{"formula": "lithium gallium rhodium oxide (Li₂GaRhO₄)", "sg": "#10", "case": "in the Li₂InRhO₄ lattice", "xc": "DFT (r2SCAN)", "mean distance to the nearest neighbour [Å]": 2.089, "mean distance from the Ga site to its 6 nearest neighbours [Å]": 2.049}
{"formula": "sodium potassium bromide (NaK₂Br₃)", "sg": "#139", "xc": "DFT-PBEsol", "theoretical smallest direct gap [eV]": 4.101}
{"formula": "intermetallic TiPt₂", "sg": "#63", "xc": "DFT-PBEsol", "density of states within about 0.2 eV of the Fermi level [states/eV per atom]": 0.865, "shear modulus (Hill average) [GPa]": 52.11, "Young's modulus (Hill average) [GPa]": 145.3, "resistivity times mean free path, ρλ (mean over directions) [10⁻¹⁶ Ω m²]": 10.79, "Poisson's ratio (Hill average)": 0.394, "longitudinal speed of sound in a polycrystal [km/s]": 4.316}
{"formula": "SmAg2In", "sg": "I4/mmm", "xc": "DFT-PBEsol", "formation energy [eV/atom]": -0.31}
{"formula": "fluorite calcium fluoride", "case": "+1.12% shear, axes [001] and [110]", "xc": "hybrid DFT (HSE06)", "theoretical smallest direct gap [eV]": 9.710, "lab value": "unstrained CaF2 (Fm-3m): smallest direct gap 12.1 eV (far-UV reflectance)"}
{"formula": "Sc₃Se₂SF₃", "sg": "#155", "xc": "DFT (r2SCAN)", "density [g/cm³]": 4.611, "mean distance to the nearest neighbour [Å]": 2.374, "lattice constant a [Å]": 6.486, "lattice constant c [Å]": 11.33, "mean distance from the Sc site to its 3 nearest neighbours [Å]": 2.162}
{"formula": "selenium hexafluoride", "sg": "#229", "case": "at p = 8 GPa", "xc": "DFT (LDA)", "remark": "without LO-TO splitting", "highest zone-center phonon [cm-1]": 769}
{"formula": "ruthenium titanium silicide (Ru₅TiSi₄)", "sg": "#123", "xc": "SevenNet-l3i5 (machine-learned potential)", "shear modulus (Hill average) [GPa]": 60.84, "Young's modulus (Hill average) [GPa]": 168.9, "elastic constant C11 [GPa]": 332.0, "elastic constant C12 [GPa]": 207.4, "elastic constant C13 [GPa]": 214.9, "elastic constant C33 [GPa]": 319.0}
{"formula": "delta-YH2", "sg": "Fm-3m", "xc": "WC", "formation energy [eV/atom]": -0.79, "lab value": "formation enthalpy -225 kJ/mol, or -0.777 eV/atom"}
{"formula": "titanium tantalum niobium nitride (TiTaNb₂N₄)", "sg": "#99", "case": "in the HfTaNb₂N₄ lattice", "xc": "r2SCAN+SOC", "density of states within about 0.2 eV of the Fermi level [states/eV per atom]": 0.457}
{"formula": "sodium beryllium antimonide (NaBeSb)", "sg": "#187", "xc": "DFT (LDA)", "remark": "doubtful: the gap is so narrow that the bands may be crossed or inverted", "theoretical smallest direct gap [eV]": 1.181}
{"formula": "intermetallic BaAg₂PtAu", "sg": "#107", "xc": "rVV10", "formation energy [eV/atom]": -0.42}
{"formula": "SrAgP", "sg": "P-6m2", "xc": "DFT-PBEsol", "volume [Å³/atom]": 22.8, "lab value": "SrAgP (P63/mmc): volume 23.09 Å³/atom (diffraction)"}
{"formula": "Cs₂MnCl₅Br", "sg": "#107", "xc": "DFT (r2SCAN)", "remark": "without LO-TO splitting", "highest zone-center phonon [cm-1]": 336}
{"formula": "RbKBaSrI6", "sg": "R3", "xc": "MS-PBEl", "formation energy [eV/atom]": -1.78}
{"formula": "francium cesium scandium fluoride (Fr₂CsScF₆)", "sg": "#87", "xc": "r2SCAN+SOC", "volume [Å³/atom]": 22.5}